DFT results

When a sheet of Cr2Si2TeS5 is calculated with DFT-LDA (remark: not the ground state; doubtful), the ionization potential is 5.61 eV.

When wurtzite zinc selenide(10-10) surface (t<sub>film</sub> = 3.5 Å) is calculated with HSE06+D3(BJ), the ionization potential is 6.39 eV. Experimentally, ZnSe (phase not stated) has an ionisation energy of 6.82 eV (photothreshold).

We ran r2SCAN meta-GGA on tetragonal Ga<sub>4</sub>AlP<sub>5</sub>(100) surface [I-4m2] (t<sub>film</sub> = 7.7 Å) and found that its ionization potential is 5.69 eV.

We ran DFT-LDA on rhombohedral KScO<sub>2</sub>(11-20) surface [R-3m] (t<sub>film</sub> = 6.4 Å) and found that its ionization potential is 4.28 eV.

When a two-dimensional (2D) nanosheet of α-germanium selenide (layer count 3) is calculated with r2SCAN meta-GGA, the ionization potential is 4.72 eV. Measurements on GeSe (orthorhombic layered, Pnma) find an ionisation energy of 5.48 eV (XPS).

We ran PBE+D4 on tetragonal Sr<sub>4</sub>As<sub>2</sub>O(100) surface [I4/mmm] (t<sub>film</sub> = 9.7 Å) and found that its ionization potential is 2.56 eV.

We ran BLYP on the (100) surface of KMgBi [P4/nmm] (9.7 Å film) and found that its ionization potential is 2.78 eV.

We ran HSE06 hybrid DFT on alpha-cristobalite-like carbon dioxide(001) surface (t<sub>film</sub> = 12.7 Å) and found that its ionization potential is 10.57 eV.